- rhombohedral Fe$_{4}$Co in R$\bar{3}$m: MACE-MPA-0 (machine-learned potential) volume 11.8 Å3/atom
- rhombohedral Fe$_{3}$GaO$_{6}$ in R3, +1% biaxial strain in the (0001) plane: GGA-PBE volume 10.3 Å3/atom
- hexagonal LaHg$_{5}$ in P6/mmm: GGA-PBEsol volume 24.8 Å3/atom
- gamma-TiFeH$_{2}$ in Cmmm: GGA-PBEsol (remark: doubtful) volume 7.2 Å3/atom; vs experimental value: TiFeH2 (P2/m): volume = 7.78 Å³/atom (diffraction)
- MgCdZnO3 in P3m1: DFT-LDA volume 10.5 Å3/atom
- B2 TiNi in Pm$\bar{3}$m: GGA-PBE volume 13.6 Å3/atom; vs experimental value: TiNi (P21/m): volume = 13.69 Å³/atom (diffraction)
- LuTaO4 in P-4m2, at 15 GPa: GGA-PBE volume 10.6 Å3/atom; vs experimental value: LuTaO4 (P2/c) at ambient pressure: volume = 11.92 Å³/atom (diffraction)
- cubic SrPb$_{3}$ in Pm$\bar{3}$m, +1% biaxial strain in the (111) plane: SCAN volume 31.4 Å3/atom; vs experimental value: unstrained SrPb3 (P4/mmm): volume = 30.84 Å³/atom (diffraction)
- marcasite-type RuTe$_{2}$ in Pnnm: GGA-PBEsol volume 22.5 Å3/atom; vs experimental value: volume = 22.66 Å³/atom (diffraction)
- monoclinic ordered Zr$_{0.5}$Ti$_{0.5}$Si$_{2}$ in C2/m, -0.5% biaxial strain in the (010) plane: r²SCAN volume 15.4 Å3/atom
- tetragonal Hf$_{2}$CN in P4/mmm: GGA-PBE volume 12.1 Å3/atom
- rhombohedral TlBiS$_{2}$ in R$\bar{3}$m, -2.4% uniaxial strain along [11-20]: GGA-PBEsol volume 25.9 Å3/atom; vs experimental value: unstrained TlBiS2 (R-3m): volume = 26.59 Å³/atom (295 K, diffraction)